Ge$_{2}$Sc$_{2}$Se$_{5}$ (space group #164) was studied in HSE06 hybrid DFT, where its theoretical smallest direct gap equals 1.192 eV.
Within PBE0@PBE, K$_{2}$Se (space group #225) (same cell size and shape as K$_{2}$S) is found to have a theoretical band gap of 4.2 eV.
Within r2SCAN+D3(BJ), NbGe2Sb (space group P3m1) is found to have a density of states within about 0.4 eV of the Fermi level of 0.469 states/eV per atom.
InBNAs (space group #160) (under 2 GPa pressure) was studied in revTPSS, where its density of states within about 0.2 eV of the Fermi level equals 0.167 states/eV per atom.
Within DFT-LDA, CuPt-ordered In$_{0.5}$Al$_{0.5}$P (under uniaxial strain of +1.5% in the [11$\bar{2}$0] direction) (remark: doubtful: it includes the strain energy of another functional's geometry) is found to have an energy relative to the unstrained cell of 5.487 meV/atom.
tetragonal BaC2 (space group I4/mmm) was studied in rSCAN, where its lowest optical phonon at the zone centre (negative if imaginary) equals 163.4 cm⁻¹.
Within r2SCAN meta-GGA, SnSi$_{5}$ (space group #11) (+2% equibiaxial strain in (001), other strain components zero) is found to have a mean distance to the nearest neighbour of 2.408 Å, a shortest distance from Si to its first shell of neighbours of 2.361 Å and a longest distance from Si to its first shell of neighbours of 2.623 Å.
Within PBE+D3(BJ), NbLiNCl (space group #187) (+2.4% equibiaxial strain in (0001), other strain components zero) is found to have a mean distance to the nearest neighbour of 2.259 Å, a shortest distance from Cl to its first shell of neighbours of 2.576 Å and a longest distance from Cl to its first shell of neighbours of 2.576 Å.
Si$_{2}$CN$_{4}$ (space group #41) (under biaxial strain of +1% in the (001) plane) was studied in DFT (PBE), where its lattice constant a equals 5.583 Å, its lattice constant b equals 14.15 Å, its lattice constant c equals 4.870 Å, its density equals 2.145 g/cm³, its mean distance to the nearest neighbour equals 1.507 Å and its shortest distance from Si to its first shell of neighbours equals 1.711 Å. In the lab, Si2CN4 (Aea2) shows a = 5.44, b = 13.58, c = 4.81 Å (powder, diffraction, on the paper's own axes).
Within r2SCAN meta-GGA, Pt$_{2}$IrPd$_{3}$Ge$_{3}$ (space group #6) (+3% equibiaxial strain in (010), other strain components zero) is found to have a density of states within about 0.2 eV of the Fermi level of 0.310 states/eV per atom and a mean in-plane stress, positive in tension of 10.45 GPa.
Zn$_{2}$MgO$_{3}$ (space group #36) (under uniaxial strain of +0.8% in the [010] direction) was studied in DFT (PBE), where its energy relative to the unstrained cell equals 0.297 meV/atom and its uniaxial stress, positive in tension equals 0.962 GPa.
Within DFT (PBE), MnCdO$_{3}$ (space group #140) (remark: doubtful) is found to have a mean electron effective mass of 0.45 m_e.
NaLaHf2O6 (space group I-42m) was studied in DFT (PBE) (remark: doubtful: it includes the strain energy of another functional's geometry), where its formation energy equals -3.2 eV/atom.
HgZn3S4 (space group Pm) (+2% biaxial strain in the (010) plane) was studied in r2SCAN meta-GGA, where its lattice constant a equals 6.537 Å, its lattice constant b equals 3.810 Å, its lattice constant c equals 6.913 Å, its density equals 5.064 g/cm³, its mean distance to the nearest neighbour equals 2.376 Å and its shortest distance from Zn to its first shell of neighbours equals 2.321 Å.
Within MACE-MPA-0+D3(BJ) (machine-learned potential), HfSSe (space group #156) (under uniaxial strain of -3% in the [0001] direction) is found to have a volume of 22 Å³/atom.
RhAl4 (space group R-3m) was studied in BLYP, where its volume equals 17 Å³/atom.
Within DFT-LDA, CdGaS2Cl (space group P2/m) (remark: doubtful) is found to have a static dielectric constant of 19.
MnBaO$_{3}$ (space group #160) (under biaxial strain of +3% in the (0001) plane) was studied in r2SCAN meta-GGA, where its net magnetic moment equals 0.2 μB/atom.
Within PET-OMat-S (machine-learned potential), Sn$_{3}$TiS$_{8}$ (space group #166) is found to have a lowest optical phonon at the zone centre (negative if imaginary) of 35.59 cm⁻¹.
ordered PbZnS$_{1.5}$Se$_{0.5}$ (space group #156) was studied in r2SCAN meta-GGA, where its hole mass (harmonic mean over directions) equals 0.739 m_e.
A sheet of VReS4 was studied in DFT (PBE), where its ionization energy equals 5.6 eV.
Within BLYP, willemite-II Si$_{3}$N$_{4}$ is found to have a mean electronic relative permittivity of 4.527. Measurements on Si3N4 (phase not stated) find an electronic permittivity of 4.
Ti9Co4NiGe8 (space group Immm) was studied in DFT (PBE), where its formation energy equals -0.6 eV/atom.
Within r2SCAN meta-GGA, Co$_{3}$PtGe$_{2}$Si$_{2}$ (space group #6) (under uniaxial strain of +2% in the [001] direction) is found to have a density of states within about 0.2 eV of the Fermi level of 0.315 states/eV per atom, an energy relative to the unstrained cell of 3.218 meV/atom and a uniaxial stress, positive in tension of 4.150 GPa.
Sn$_{2}$Co$_{3}$ (space group #166) was studied in DFT (PBEsol), where its formation energy equals -0.1 eV/atom. Experiment gives Sn2Co3 (NiAs type, P63/mmc) a formation enthalpy of -56.4 kJ/mol (298 K).
CrCa$_{3}$N$_{3}$ (space group #176) (under 5 GPa pressure) was studied in DFT (PBE), where its lattice constant a equals 7.137 Å, its lattice constant c equals 4.924 Å, its density equals 3.276 g/cm³, its mean distance to the nearest neighbour equals 2.047 Å and its mean distance from the Ca site to its 5 nearest neighbours equals 2.518 Å.
wurtzite InAs (space group #186) was studied in DFT (PBEsol), where its lowest optical phonon at the zone centre (negative if imaginary) equals 36.87 cm⁻¹.
Within PET-OMAD-S+D3(BJ) (machine-learned potential), ordered In$_{0.125}$Ga$_{0.625}$Al$_{0.25}$Se (space group #156) is found to have a formation energy of -0.5 eV/atom.
Within DFT (PBE), HfSrO$_{3}$ (space group #221) (same cell size and shape as SrMoO$_{3}$) is found to have a theoretical band gap of 3.9 eV. Measurements on unstrained HfSrO3 (cubic perovskite, Pm-3m) find a band gap of 6.1 eV.
Within LDA (VWN), NiPtFePd (space group #47) is found to have a net magnetic moment of 1.1 μB/atom.
Within r2SCAN meta-GGA, ZrTaVSi6 (space group P2) (+1.5% uniaxial strain along [010]) is found to have a lattice constant a of 4.741 Å, a lattice constant b of 6.678 Å, a lattice constant c of 4.783 Å, a density of 6.183 g/cm³, a mean distance to the nearest neighbour of 2.565 Å and a shortest distance from V to its first shell of neighbours of 2.543 Å.
Within DFT (PBEsol), L12 AuNi$_{3}$ is found to have a net magnetic moment of 0.4 μB/atom. As measured, Ni0.75Au0.25 (alloy, Fm-3m) has a saturation moment per atom of 0.32 μB (quenched solid solution, from saturation magnetisation extrapolated to 0 K).